{"compound": "CaZnSi2As4", "space_group": "I-4", "method": "r²SCAN", "formation energy [eV per atom]": -0.4}
{"compound": "orthorhombic YMnO3", "space_group": "Pnma, No. 62", "method": "r²SCAN+U", "shear modulus [GPa]": 78, "Young's modulus [GPa]": 204}
{"compound": "murdochite-type Ni6MnO8", "method": "r²SCAN+U+rVV10", "volume [Å³ per atom]": 10, "measured": "volume = 9.60 Å³/atom (diffraction)"}
{"compound": "Li8Ta7MoO24", "space_group": "Cm", "method": "r²SCAN", "density [g/cm³]": 7.32, "energy above competing phases [meV/atom]": 124, "cohesive energy [eV/atom]": 6.29}
{"compound": "LaAgSi2", "space_group": "Cmcm", "system": "(061) surface", "method": "PBEsol", "surface energy [J/m²]": 1.1}
{"compound": "Magnéli phase V4O7(120) surface", "system": "on: anion, u: V 2", "method": "r²SCAN+U with 2 eV on V", "adsorption energy of H on an anion [eV]": -1.11}
{"compound": "tetragonal FeCo14Ge", "space_group": "P4/mmm, No. 123", "system": "neutral vacant Fe site (VFe)", "method": "r²SCAN", "change of the net moment by a vacancy [μB]": -2.12}
{"compound": "cubic Ca4SiP4", "space_group": "P-43n, No. 218", "method": "r²SCAN", "density [g/cm³]": 2.49, "energy above competing phases [meV/atom]": -43, "cohesive energy [eV/atom]": 4.18}
{"compound": "orthorhombic Hf2ZrNi4Si4", "space_group": "Immm, No. 71", "system": "F interstitial (F_i)", "method": "r²SCAN", "binding energy of one added F atom [eV]": 0.47, "volume that one added F atom takes up [Å³]": 10.6, "change of the cell's net moment with one F atom added [μB]": 0.00}
{"compound": "rock-salt ScN", "space_group": "Fm-3m, No. 225", "system": "non-spin-polarized", "method": "r²SCAN+rVV10", "density [g/cm³]": 4.33, "cohesive energy [eV/atom]": 6.76, "measured": "ScN (cubic, Fm-3m): density = 4.21 g/cm³ (theoretical (fully dense) density); ScN (rock-salt, Fm-3m): cohesive energy = 6.7 eV per atom"}
{"compound": "orthorhombic KGeON", "space_group": "Pca21, No. 29", "method": "r²SCAN", "formation energy [eV per atom]": -1.2}
{"compound": "Zn2Mo3O8", "space_group": "P63mc", "method": "r²SCAN+U", "density [g/cm³]": 6.35, "energy above competing phases [meV/atom]": 94}
{"compound": "BaZnAsF", "space_group": "P4/nmm", "method": "HSE06", "computed least direct gap [eV]": 1.02, "density [g/cm³]": 5.69, "energy above competing phases [meV/atom]": -19}
{"compound": "Y5Sn4", "space_group": "Pnma", "method": "r²SCAN", "density [g/cm³]": 5.97, "energy above competing phases [meV/atom]": -11, "cohesive energy [eV/atom]": 4.63, "states at Fermi level [per eV per atom]": 0.47}
{"compound": "fcc Au", "system": "non-spin-polarized", "method": "r²SCAN+rVV10", "density [g/cm³]": 18.99, "cohesive energy [eV/atom]": 3.81, "states at Fermi level [per eV per atom]": 0.268, "measured": "Au (Fm-3m): cohesive energy = 368 kJ/mol (heat of sublimation); Au (native gold, Fm-3m): density = 19.3 g/cm³"}
{"compound": "tetragonal BaPr2PdO5", "space_group": "P4/mbm, No. 127", "system": "U: 5, valence: 3", "method": "r²SCAN+U, with Pr³⁺ and U = 5 eV", "position of the highest filled 4f level by r2SCAN+U [eV]": -1.8, "position of the lowest empty 4f level by r2SCAN+U [eV]": 4.0}
{"compound": "hexagonal LiPt3B(11-20) surface", "space_group": "P-62m, No. 189", "method": "r²SCAN", "surface energy [J/m²]": 1.6}
{"compound": "TaNb2Mo2", "space_group": "I4/mmm", "system": "(110) surface", "method": "r²SCAN", "remark": "on (110), nearest to Mo and Nb", "barrier to splitting adsorbed H2O in r2SCAN [eV]": 0.19, "transition-state energy for splitting H2O in r2SCAN [eV]": -0.49, "energy of H2O's fragments side by side in r2SCAN [eV]": -2.91}
{"compound": "TaRh4Zn3", "space_group": "P4/mmm", "system": "pH: 7", "method": "a Pourbaix diagram (r²SCAN, with tabulated energies of ions and oxides)", "driving force to decompose in water at pH 7 and 0 V [eV per atom]": 0.23, "share of its atoms other than O and H that dissolve or leave as gas at pH 7 and 0 V [%]": 31, "volume of the solids with oxygen that it turns into at pH 7 and 0 V, over its own": 0.5}
{"compound": "tetragonal CaPd6Bi(111) surface", "space_group": "P4/mmm, No. 123", "method": "r²SCAN", "surface energy [J/m²]": 1.2}
{"compound": "monoclinic Cr11Si24Te", "space_group": "C2, No. 5", "system": "non-spin-polarized", "method": "r²SCANh", "computed band gap [eV]": 0.5}
{"compound": "hexagonal Ti3InC2", "space_group": "P63/mmc, No. 194", "system": "Bi at infinite dilution", "method": "r²SCAN", "heat of solution of Bi [eV]": -0.54, "heat of solution of Bi at saturation [eV]": -0.33, "change of volume by one atom of Bi [Å³]": 1.3}
{"compound": "Ga2GeTe4", "space_group": "I-4", "method": "a search for surface states (r²SCAN+rVV10)", "remark": "a learned potential puts a cut that couldn't be used 0.19 J/m² lower; the crystal distorts in a learned potential; a narrow gap among heavy atoms, without spin-orbit coupling", "computed reach of empty surface states into the gap [eV]": 0.07, "computed reach of filled surface states into the gap [eV]": 0.00, "computed part of the gap that surface states fill [eV]": 0.07}
{"compound": "Cu15Te8", "space_group": "P3m1", "method": "PBEsol", "density [g/cm³]": 7.83, "energy above competing phases [meV/atom]": 14, "states at Fermi level [per eV per atom]": 0.22}
{"compound": "monoclinic La6CoPd2(011) surface", "space_group": "P21/c, No. 14", "method": "r²SCAN", "remark": "on (011), with the saddle 0.13 eV below the gas", "barrier to splitting gaseous H2 in r2SCAN [eV]": 0}
{"compound": "Rb3K3Zn4Sn3Se13", "space_group": "R3m", "method": "HSE06+D3", "computed band gap [eV]": 2.3, "measured": "Rb3K3Zn4Sn3Se13 (trigonal): band gap = 2.6 eV (single crystal)"}
{"compound": "triclinic Sr3Ge2B6O16", "space_group": "P-1, No. 2", "method": "r²SCAN", "bulk modulus [GPa]": 92}
{"compound": "monoclinic Sc3CoGa3(20-1) surface", "space_group": "C2/m, No. 12", "method": "RPBE", "adsorption energy of H by RPBE [eV]": -0.48, "adsorption energy of OH by RPBE [eV]": -1.37, "adsorption energy of H less that of OH by RPBE [eV]": 0.89}
{"compound": "LiCa3RuO6", "space_group": "R-3c", "method": "r²SCAN", "bulk modulus [GPa]": 114}
{"compound": "CaRhBi2", "space_group": "P4/nmm", "method": "r²SCAN+rVV10", "bulk modulus [GPa]": 54}
{"compound": "monoclinic Ca2NiIrO6", "space_group": "P21/c, No. 14", "method": "r²SCAN", "volume [Å³ per atom]": 11}
{"compound": "triclinic MgP4O6Cl10", "space_group": "P-1, No. 2", "method": "r²SCAN+rVV10", "shear modulus [GPa]": 5, "Young's modulus [GPa]": 12}